Computed values

Crystal & Symmetry & Method & Mean atomic volume [A^3/atom] & lab value \\
\hline
Rb6BrCl2F3 & C2/m & r2SCAN+rVV10 & 28 & - \\
FeNiRhZn & F$\bar{4}$3m & DFT-r2SCAN & 13 & - \\
CoAu2Zn5 & I4/mmm & DFT-r2SCAN & 14 & - \\
AuCu & C2/m & DFT-r2SCAN & 15 & AuCu (P4/mmm): volume = 14.39 Å³/atom (diffraction) \\
AgCu4F7 & Imm2 & DFT-r2SCAN & 12 & - \\
In4SnBi & Pmmn & DFT-r2SCAN & 28 & - \\
Ga$_7$Ir$_5$Y$_6$ & P6$_3$/mcm & DFT-r2SCAN & 18 & - \\
AuSnSr$_4$ & C2/c & DFT-r2SCAN & 39 & - \\
CoHfMnNb & F$\bar{4}$3m & DFT-r2SCAN & 15 & - \\
BaO$_{11}$P$_4$ & P2$_1$/c & DFT-r2SCAN & 18 & - \\
Er$_6$GaNi$_2$ & Immm & DFT-r2SCAN & 23 & - \\
AgBaO$_5$Pu & C2/c & r2SCAN+U & 18 & - \\